Simulation summary

[HSE06] C9H7NS2 [P2_1/c]: theoretical direct band gap = 3.64 eV, theoretical band gap with SOC = 3.64 eV
[HSE06] Rb2Ce2US6 [C2/m]: theoretical direct band gap = 2.74 eV
[HSE06] C36H36Fe2O2S2Sn [P1]: theoretical direct band gap = 4.37 eV, theoretical band gap with SOC = 4.33 eV, theoretical direct band gap with SOC = 4.33 eV
[HSE06] Li2PbTeO6 [Pnn2]: theoretical direct band gap = 3.11 eV, theoretical band gap with SOC = 3.10 eV, theoretical direct band gap with SOC = 3.13 eV
[r²SCAN+rVV10] ordered In0.5Al0.5PS4 [P222]: theoretical direct band gap = 2.82 eV
[HSE06] CsPmIn2Br6 [R3] (remark: 4f levels left out): theoretical direct band gap = 4.01 eV
[HSE06] C16H12Cl2CoN8 [P-1]: theoretical direct band gap = 3.64 eV
[HSE06] Tl2MnPuCl8 [P2/m]: theoretical direct band gap = 1.21 eV
[HSE06] Cs2BaNpF8 [I-4m2]: theoretical direct band gap = 4.15 eV
[GW (G0W0@r²SCAN)] alpha'-Sr2SiO4: theoretical direct band gap = 7.41 eV, quasi-particle pole strength at the valence band top = 0.79, CBM quasiparticle weight Z = 0.86, theoretical band gap with SOC = 7.41 eV, theoretical direct band gap with SOC = 7.41 eV
[HSE06] SrNiF5 [P2_12_12_1]: theoretical direct band gap = 3.09 eV
[HSE06] Na2SrI2Br2 [C2/m]: theoretical direct band gap = 4.28 eV, theoretical band gap with SOC = 4.00 eV, theoretical direct band gap with SOC = 4.00 eV
[HSE06] PbSn2Se2S [Fmm2]: theoretical direct band gap = 0.29 eV, theoretical band gap with SOC = 0.00 eV
[HSE06] NaSO2 [P2/c]: theoretical direct band gap = 3.46 eV, theoretical band gap with SOC = 3.46 eV
[HSE06] Ag3TaSe4 [P-43m]: theoretical direct band gap = 2.93 eV, theoretical band gap with SOC = 2.45 eV, theoretical direct band gap with SOC = 2.90 eV
[HSE06] Na3CeNp2Te6 [C2/m]: theoretical direct band gap = 1.80 eV
[HSE06] Ba2SrCr2O6 [I4/mmm]: theoretical direct band gap = 2.00 eV
[r²SCAN+rVV10] C16H14N2NiO5 [P-1]: theoretical direct band gap = 1.97 eV
[HSE06] C4H10Cl2CuN2O4 [C2/c]: theoretical direct band gap = 3.78 eV
[HSE06] NaBiGeS3 [P2_1/m]: theoretical direct band gap = 1.88 eV, theoretical band gap with SOC = 1.28 eV, theoretical direct band gap with SOC = 1.57 eV
[GW (G0W0@r²SCAN)] double perovskite Ca2InNbO6: theoretical direct band gap = 5.71 eV, quasi-particle pole strength at the valence band top = 0.76, CBM quasiparticle weight Z = 0.80, theoretical band gap with SOC = 5.53 eV, theoretical direct band gap with SOC = 5.71 eV
[r²SCAN+rVV10] ordered CsMg0.5Cd0.5P [P-4m2]: theoretical direct band gap = 1.17 eV
[GW (G0W0@r²SCAN)] MgTi2O2(PO4)2 [P2_1/c]: theoretical direct band gap = 6.11 eV, quasi-particle pole strength at the valence band top = 0.76, CBM quasiparticle weight Z = 0.74; vs experiment: band gap = 3.37 eV (powder, diffuse reflectance)
[HSE06] Ba2Ca(VO)2(PO4)4 [Pc]: theoretical direct band gap = 3.32 eV, theoretical band gap with SOC = 3.29 eV